In experiments on Tc (A3, P63/mmc), the Debye temperature is 411 K.
Q: What does rVV10 give for fcc Tc?
A: The Debye temperature derived from elastic moduli is 468.6 K.

Q: What does GGA-PBEsol give for HfNbC2 [P4/mmm]?
A: The Debye temperature derived from elastic moduli is 648.5 K.

Task: estimate the GGA-PBEsol result for tetragonal VZrC$_{2}$ [P4/mmm].
Answer: Debye temperature derived from elastic moduli 796.6 K

Q: What does GGA-PBEsol give for cubic LiLu [Pm$\bar{3}$m]?
A: The Debye temperature derived from elastic moduli is 215.8 K.

Q: What does rev-vdW-DF2 give for rhombohedral Ge$_{2}$STe [R3m]?
A: The Debye temperature derived from elastic moduli is 247.9 K.

Q: What does GGA-PBEsol give for hexagonal Li$_{3}$As [P6$_{3}$/mmc]?
A: The Debye temperature derived from elastic moduli is 462.1 K.

Q: What does r2SCAN meta-GGA give for tetragonal VTiC$_{2}$ [P4/mmm]?
A: The Debye temperature derived from elastic moduli is 988.4 K.

Task: estimate the r2SCAN meta-GGA result for rhombohedral Ti$_{2}$CO [R$\bar{3}$m].
Answer: Debye temperature derived from elastic moduli 816.7 K

As measured, Au (Fm-3m) has a Debye temperature of 170 K (fcc).
Task: estimate the DFT-LDA result for cubic Au [Fm$\bar{3}$m].
Answer: Debye temperature derived from elastic moduli 154.6 K

Q: What does r2SCAN meta-GGA give for TiTaW2 [P4/mmm]?
A: The Debye temperature derived from elastic moduli is 274.3 K.

Task: estimate the PET-OMAD-S (machine-learned potential) result for Na4HI3 [Pm-3m].
Answer: Debye temperature derived from elastic moduli 185.4 K

Q: What does r2SCAN meta-GGA give for Al2AsP [R-3m]?
A: The Debye temperature derived from elastic moduli is 488.9 K.

Task: estimate the GGA-PBEsol result for orthorhombic CdZnSeTe [Pmm2].
Answer: Debye temperature derived from elastic moduli 200.7 K

Task: estimate the r2SCAN meta-GGA result for W2GeSi [P-6m2].
Answer: Debye temperature derived from elastic moduli 406.4 K

Measurements on unstrained NbC (Fm-3m) find a Debye temperature of 742 K (from elastic constants, per gram-atom of alloy).
Q: What does GGA-PBEsol give for hexagonal NbC [P$\bar{6}$m2] (in the unit cell of NbN)?
A: The Debye temperature derived from elastic moduli is 609.0 K.

Q: What does GGA-PBEsol give for tetragonal MoVNb [I4mm]?
A: The Debye temperature derived from elastic moduli is 314.0 K.

Task: estimate the r2SCAN meta-GGA result for trigonal WTaC [P3m1].
Answer: Debye temperature derived from elastic moduli 462.9 K

Task: estimate the DFT-LDA result for tetragonal Cs$_{2}$HF [P4/mmm].
Answer: Debye temperature derived from elastic moduli 167.8 K and enthalpy of mixing ΔH$_{mix}$ from the Fm$\bar{3}$m end members CsF and CsH 19.58 meV atom⁻¹

Q: What does GGA-PBEsol give for rhombohedral NbWC [R3m]?
A: The Debye temperature derived from elastic moduli is 368.8 K.

Task: estimate the GGA-PBEsol result for tetragonal Al$_{3}$Ag [I4/mmm].
Answer: Debye temperature derived from elastic moduli 306.9 K

Q: What does r2SCAN meta-GGA give for TiWMoNi [F-43m]?
A: The Debye temperature derived from elastic moduli is 368.4 K.

Q: What does GGA-PBEsol give for tetragonal Al$_{2}$NiRu [P4/mmm]?
A: The Debye temperature derived from elastic moduli is 558.5 K.

Q: What does GGA-PBEsol give for tetragonal CuBaSF [P4/nmm]?
A: The Debye temperature derived from elastic moduli is 300.7 K.

Q: What does DFT-LDA give for trigonal AlCuNi [P3m1]?
A: The Debye temperature derived from elastic moduli is 439.9 K.

Task: estimate the GGA-PBEsol result for orthorhombic SnGeO$_{4}$ [Cmmm].
Answer: Debye temperature derived from elastic moduli 600.4 K

Task: estimate the GGA-PBEsol result for RhIrAl2 [P4/mmm].
Answer: Debye temperature derived from elastic moduli 437.4 K

Q: What does r2SCAN meta-GGA give for HfZrCO [P4/mmm]?
A: The Debye temperature derived from elastic moduli is 525.4 K.

Experiment gives Os (P63/mmc) a Debye temperature of 467 K (compiled low-temperature limit).
Task: estimate the GGA-PBEsol result for Os [P63/mmc].
Answer: Debye temperature derived from elastic moduli 484.4 K

Measurements on ZrSiO4 (zircon, metamict) find a Debye temperature of 607.5 K (single crystal, 298 K, from elastic constants, metamict (radiation-damaged), another sample, Hill average, ultrasonic pulse).
Q: What does GGA-PBEsol give for reidite (ZrSiO$_{4}$)?
A: The Debye temperature derived from elastic moduli is 716.6 K.

Q: What does GGA-PBEsol give for rhombohedral SbAlN$_{2}$ [R$\bar{3}$m]?
A: The Debye temperature derived from elastic moduli is 475.2 K.

Q: What does GGA-PBEsol give for hexagonal SrNaSb [P$\bar{6}$2m]?
A: The Debye temperature derived from elastic moduli is 246.4 K.

Q: What does PET-MAD-S 1.6 (machine-learned potential) give for cubic AuCu$_{3}$Sc$_{4}$ [Im$\bar{3}$m]?
A: The Debye temperature derived from elastic moduli is 316.6 K.